{"formula": "C3H5N9", "sg": "P-1, no. 2", "case": "-2% biaxial strain in the (001) plane", "xc": "HSE06+D3", "V/N [Å³/atom]": 9.6, "measured": "unstrained C3H5N9 (P-1): volume = 9.92 Å³/atom (150 K, diffraction)"}
{"formula": "barium chromate(V) (Ba3Cr2O8)", "sg": "R-3m, no. 166", "case": "+2.25% biaxial strain in the (10-10) plane", "xc": "DFT-PBEsol", "V/N [Å³/atom]": 15.6, "measured": "unstrained Ba3Cr2O8 (R-3m): volume = 15.68 Å³/atom (296 K, diffraction)"}
{"formula": "C7H6BrN3O4S2", "sg": "P1, no. 1", "xc": "r2SCAN+D3(BJ)", "remark": "doubtful", "reciprocal of the direction-averaged inverse hole effective mass [m₀]": 4.649}
{"formula": "HfTiSnS6", "sg": "R-3", "case": "+2.25% uniaxial strain along [11-20]", "xc": "HSE06+D3", "V/N [Å³/atom]": 22.4}